With PBEsol on HSE06 bands+SOC, we obtain for ordered ZnS0.5Se0.5 (P3m1, no. 156) (biaxially strained by +0.8% in the (0001) plane) a 300 K electron mobility averaged over x, y and z of 473.9 cm²/Vs, an average electron mobility μe parallel to the strain plane at 300 K of 471.6 cm²/Vs, a μe at 300 K (⊥ strained plane) of 478.6 cm²/Vs, a μh (300 K, directional average) of 70.02 cm²/Vs, a ⟨μh⟩ in the strained plane (300 K) of 91.80 cm²/Vs and a component of the hole mobility tensor normal to the strained plane at 300 K of 26.45 cm²/Vs.
Calculations on Al1 B1 P2 (R3m, no. 160) with PBEsol on HSE06 bands+SOC (remark: doubtful) yield a 300 K electron mobility averaged over x, y and z of 462.5 cm²/Vs, a c-axis electron mobility at 300 K of 600.2 cm²/Vs, an average electron mobility μe parallel to the strain plane at 300 K of 496.9 cm²/Vs, a μh (300 K, directional average) of 271.1 cm²/Vs, a basal-plane μp at 300 K of 363.9 cm²/Vs and a hole mobility parallel to c at T = 300 K of 85.52 cm²/Vs.
Calculations on Ga1 N3 Sc1 Y1 (P3m1, no. 156) with PBEsol on HSE06 bands+SOC yield a 300 K electron mobility averaged over x, y and z of 303.4 cm²/Vs, a basal-plane component of the electron mobility tensor at 300 K of 302.8 cm²/Vs, a c-axis electron mobility at 300 K of 304.8 cm²/Vs, a μh (300 K, directional average) of 148.7 cm²/Vs, a basal-plane μp at 300 K of 64.62 cm²/Vs and a hole mobility parallel to c at T = 300 K of 316.9 cm²/Vs.
Calculations on O1 Zn1 (F-43m, no. 216) (uniaxial strain ε = +2% along [001]) with PBEsol on HSE06 bands+SOC yield a 300 K electron mobility averaged over x, y and z of 318.4 cm²/Vs, a μn (∥ stress, 300 K) of 318.3 cm²/Vs and an electron mobility μe at 300 K averaged over directions normal to the stress axis of 318.4 cm²/Vs. In the lab, unstrained O1 Zn1 (adamantine, P63mc) shows an electron mobility of 200 cm²/(V s) (300 K, Hall mobility).
Calculations on ZnGeN2 (R-3m) (+2.4% biaxial strain in the (0001) plane) with PBEsol on HSE06 bands+SOC (remark: doubtful) yield a 300 K electron mobility averaged over x, y and z of 152.7 cm²/Vs, an average electron mobility μe parallel to the strain plane at 300 K of 167.9 cm²/Vs, a μe at 300 K (⊥ strained plane) of 122.3 cm²/Vs, a μh (300 K, directional average) of 55.54 cm²/Vs, a ⟨μh⟩ in the strained plane (300 K) of 46.42 cm²/Vs and a component of the hole mobility tensor normal to the strained plane at 300 K of 73.77 cm²/Vs. Experimentally, ZnGeN2 (phase not stated) has an electron mobility of 17 cm²/(V s) (298 K, Hall mobility, highest among MOCVD films on sapphire, unintentional n-type 2e18-2e19 cm-3).
With PBEsol on HSE06 bands+SOC, we obtain for rock-salt MgSe (Fm-3m) a 300 K electron mobility averaged over x, y and z of 146.8 cm²/Vs and a μh (300 K, directional average) of 23.68 cm²/Vs.
With PBEsol on HSE06 bands+SOC, we obtain for ordered In0.5Al0.5P (P-4m2, no. 115) (biaxially strained by +0.8% in the (100) plane) a 300 K electron mobility averaged over x, y and z of 292.1 cm²/Vs, an average electron mobility μe parallel to the strain plane at 300 K of 318.6 cm²/Vs, a μe at 300 K (⊥ strained plane) of 239.2 cm²/Vs, a μh (300 K, directional average) of 229.3 cm²/Vs, a ⟨μh⟩ in the strained plane (300 K) of 112.9 cm²/Vs and a component of the hole mobility tensor normal to the strained plane at 300 K of 462.1 cm²/Vs. Experiment gives In0.5Al0.5P (alloy, F-43m) an electron mobility of 400 cm²/(V s) (1e+17 carriers per cm³, 300 K, n-type, Se-doped).
With PBEsol on HSE06 bands+SOC, we obtain for Al1 B1 Ga2 N4 (P-42m, no. 111) (biaxially strained by +1.5% in the (001) plane) a 300 K electron mobility averaged over x, y and z of 968.8 cm²/Vs, an average electron mobility μe parallel to the strain plane at 300 K of 967.2 cm²/Vs, a μe at 300 K (⊥ strained plane) of 972.0 cm²/Vs, a μh (300 K, directional average) of 65.28 cm²/Vs, a ⟨μh⟩ in the strained plane (300 K) of 65.08 cm²/Vs and a component of the hole mobility tensor normal to the strained plane at 300 K of 65.70 cm²/Vs.
Calculations on ordered In0.5Al0.5N (R3m, no. 160) (biaxially strained by +3% in the (0001) plane) with PBEsol on HSE06 bands+SOC yield a 300 K electron mobility averaged over x, y and z of 1423 cm²/Vs, an average electron mobility μe parallel to the strain plane at 300 K of 1455 cm²/Vs, a μe at 300 K (⊥ strained plane) of 1359 cm²/Vs, a μh (300 K, directional average) of 56.13 cm²/Vs, a ⟨μh⟩ in the strained plane (300 K) of 75.80 cm²/Vs and a component of the hole mobility tensor normal to the strained plane at 300 K of 16.78 cm²/Vs.
Calculations on Al1 B1 N2 (P-4m2, no. 115) (biaxially strained by -2% in the (110) plane) with PBEsol on HSE06 bands+SOC yield a 300 K electron mobility averaged over x, y and z of 657.7 cm²/Vs, an average electron mobility μe parallel to the strain plane at 300 K of 586.3 cm²/Vs, a μe at 300 K (⊥ strained plane) of 800.4 cm²/Vs, a μh (300 K, directional average) of 148.4 cm²/Vs, a ⟨μh⟩ in the strained plane (300 K) of 156.6 cm²/Vs and a component of the hole mobility tensor normal to the strained plane at 300 K of 132.0 cm²/Vs.
With PBEsol on HSE06 bands+SOC, we obtain for rock-salt BaTe (biaxially strained by +1% in the (001) plane) a 300 K electron mobility averaged over x, y and z of 52.62 cm²/Vs, an average electron mobility μe parallel to the strain plane at 300 K of 51.84 cm²/Vs and a μe at 300 K (⊥ strained plane) of 54.17 cm²/Vs.
With PBEsol on HSE06 bands+SOC, we obtain for rock-salt CaSe (Fm-3m, no. 225) a 300 K electron mobility averaged over x, y and z of 75.36 cm²/Vs and a μh (300 K, directional average) of 45.15 cm²/Vs.
Calculations on GeSiC2 (P-4m2) (-1% uniaxial strain along [001]) with PBEsol on HSE06 bands+SOC (remark: doubtful) yield a 300 K electron mobility averaged over x, y and z of 1366 cm²/Vs, a μn (∥ stress, 300 K) of 2045 cm²/Vs, an electron mobility μe at 300 K averaged over directions normal to the stress axis of 1027 cm²/Vs, a μh (300 K, directional average) of 339.0 cm²/Vs, a hole mobility parallel to the applied stress at 300 K of 333.3 cm²/Vs and an average μh normal to the stress axis at 300 K of 341.9 cm²/Vs.
Calculations on Al1 Sb1 (uniaxial strain ε = -3% along [110]) with PBEsol on HSE06 bands+SOC yield a 300 K electron mobility averaged over x, y and z of 403.2 cm²/Vs, a μn (∥ stress, 300 K) of 329.8 cm²/Vs, an electron mobility μe at 300 K averaged over directions normal to the stress axis of 439.8 cm²/Vs, a μh (300 K, directional average) of 1048 cm²/Vs, a hole mobility parallel to the applied stress at 300 K of 2006 cm²/Vs and an average μh normal to the stress axis at 300 K of 569.6 cm²/Vs. In the lab, unstrained Al1 Sb1 (F-43m) shows an electron mobility of 200 cm²/(V s) (295 K, Hall mobility). In the lab, unstrained Al1 Sb1 (cubic, F-43m) shows a hole mobility of 420 cm²/(V s) (300 K).
Calculations on In1 P1 (biaxially strained by -1.5% in the (001) plane) with PBEsol on HSE06 bands+SOC yield a 300 K electron mobility averaged over x, y and z of 3639 cm²/Vs, an average electron mobility μe parallel to the strain plane at 300 K of 3668 cm²/Vs, a μe at 300 K (⊥ strained plane) of 3580 cm²/Vs, a μh (300 K, directional average) of 246.9 cm²/Vs, a ⟨μh⟩ in the strained plane (300 K) of 262.3 cm²/Vs and a component of the hole mobility tensor normal to the strained plane at 300 K of 216.0 cm²/Vs. Experimentally, unstrained In1 P1 (F-43m) has an electron mobility of 5400 cm²/(V s) (300 K, handbook's upper value for pure samples). Experimentally, unstrained In1 P1 (cubic, F-43m) has a hole mobility of 150 cm²/(V s) (300 K).
With PBEsol on HSE06 bands+SOC, we obtain for Be1 Hg1 S2 (R3m, no. 160) (uniaxial strain ε = +3.6% along [0001]) a 300 K electron mobility averaged over x, y and z of 310.9 cm²/Vs, a μn (∥ stress, 300 K) of 449.8 cm²/Vs, an electron mobility μe at 300 K averaged over directions normal to the stress axis of 241.4 cm²/Vs, a μh (300 K, directional average) of 21.59 cm²/Vs, a hole mobility parallel to the applied stress at 300 K of 15.27 cm²/Vs and an average μh normal to the stress axis at 300 K of 24.76 cm²/Vs.
With PBEsol on HSE06 bands+SOC, we obtain for zinc-blende BeTe (biaxially strained by -1.6% in the (001) plane) a 300 K electron mobility averaged over x, y and z of 539.5 cm²/Vs, an average electron mobility μe parallel to the strain plane at 300 K of 436.9 cm²/Vs, a μe at 300 K (⊥ strained plane) of 744.9 cm²/Vs, a μh (300 K, directional average) of 1186 cm²/Vs, a ⟨μh⟩ in the strained plane (300 K) of 1245 cm²/Vs and a component of the hole mobility tensor normal to the strained plane at 300 K of 1068 cm²/Vs. In the lab, unstrained BeTe (zincblende, F-43m) shows a hole mobility of 20 cm²/(V s) (298 K).
Calculations on C2 Si1 Ti1 (P-4m2, no. 115) with PBEsol on HSE06 bands+SOC (remark: doubtful) yield a 300 K electron mobility averaged over x, y and z of 739.7 cm²/Vs, a basal-plane component of the electron mobility tensor at 300 K of 459.9 cm²/Vs, an average electron mobility μe parallel to the strain plane at 300 K of 879.5 cm²/Vs and a μe at 300 K (⊥ strained plane) of 459.9 cm²/Vs.
Calculations on T2-MgAl2C2 (biaxially strained by -1.6% in the (11-20) plane) with PBEsol on HSE06 bands+SOC yield a 300 K electron mobility averaged over x, y and z of 263.4 cm²/Vs, an average electron mobility μe parallel to the strain plane at 300 K of 201.2 cm²/Vs, a μe at 300 K (⊥ strained plane) of 387.7 cm²/Vs, a μh (300 K, directional average) of 64.92 cm²/Vs, a ⟨μh⟩ in the strained plane (300 K) of 86.52 cm²/Vs and a component of the hole mobility tensor normal to the strained plane at 300 K of 21.70 cm²/Vs.
With PBEsol on HSE06 bands+SOC, we obtain for ordered Ga0.5Al0.5P (P-4m2, no. 115) a 300 K electron mobility averaged over x, y and z of 232.0 cm²/Vs, a basal-plane component of the electron mobility tensor at 300 K of 181.2 cm²/Vs, a c-axis electron mobility at 300 K of 333.6 cm²/Vs, a μh (300 K, directional average) of 134.4 cm²/Vs and a basal-plane μp at 300 K of 137.2 cm²/Vs.
With PBEsol on HSE06 bands+SOC, we obtain for GaAl2N3 (P3m1) a 300 K electron mobility averaged over x, y and z of 473.8 cm²/Vs, a basal-plane component of the electron mobility tensor at 300 K of 470.9 cm²/Vs, a c-axis electron mobility at 300 K of 479.5 cm²/Vs, a μh (300 K, directional average) of 31.29 cm²/Vs, a basal-plane μp at 300 K of 45.75 cm²/Vs and a hole mobility parallel to c at T = 300 K of 2.360 cm²/Vs.
Calculations on wurtzite AlN (P63mc) (at 3 GPa) with PBEsol on HSE06 bands+SOC yield a 300 K electron mobility averaged over x, y and z of 739.2 cm²/Vs, a basal-plane component of the electron mobility tensor at 300 K of 860.9 cm²/Vs, a c-axis electron mobility at 300 K of 496.0 cm²/Vs, a μh (300 K, directional average) of 67.09 cm²/Vs, a basal-plane μp at 300 K of 26.64 cm²/Vs and a hole mobility parallel to c at T = 300 K of 148.0 cm²/Vs. Experimentally, AlN (P63mc) at ambient pressure has an electron mobility of 426 cm²/(V s) and a hole mobility of 14 cm²/(V s) (298 K). Experimentally, AlN (wurtzite, P63mc) at ambient pressure has a hole mobility of 14 cm²/(V s) (300 K, intrinsic) and a hole mobility of 14 cm²/(V s) (highest value).
Calculations on B1 C1 Li1 (P6_3/mmc, no. 194) (uniaxial strain ε = -0.5% along [1-100]) with PBEsol on HSE06 bands+SOC yield a 300 K electron mobility averaged over x, y and z of 445.4 cm²/Vs, a μn (∥ stress, 300 K) of 367.4 cm²/Vs, an electron mobility μe at 300 K averaged over directions normal to the stress axis of 484.4 cm²/Vs, a μh (300 K, directional average) of 114.5 cm²/Vs, a hole mobility parallel to the applied stress at 300 K of 126.3 cm²/Vs and an average μh normal to the stress axis at 300 K of 108.7 cm²/Vs.
With PBEsol on HSE06 bands+SOC, we obtain for 2H-SiC (P6_3mc, no. 186) (at a pressure of 10 GPa) a 300 K electron mobility averaged over x, y and z of 1596 cm²/Vs, a c-axis electron mobility at 300 K of 2001 cm²/Vs, a μh (300 K, directional average) of 121.2 cm²/Vs, a basal-plane μp at 300 K of 128.0 cm²/Vs and a hole mobility parallel to c at T = 300 K of 107.8 cm²/Vs. Experiment gives SiC (4-layer polytype, P63mc) at ambient pressure an electron mobility of 900 cm²/(V s) (300 K, handbook's upper value for pure samples). Experiment gives SiC (4H) a hole mobility of 120 cm²/(V s) (298 K, low field, doping below 1e15 cm-3). Experiment gives SiC (4H, P63mc) an electron mobility of 1000 cm²/(V s) (along c, 298 K, light doping, 1e14 cm-3). Experiment gives SiC (4H, P63mc) at ambient pressure a hole mobility of 120 cm²/(V s) (in the basal plane, 298 K) and a hole mobility of 120 cm²/(V s) (along c, 298 K).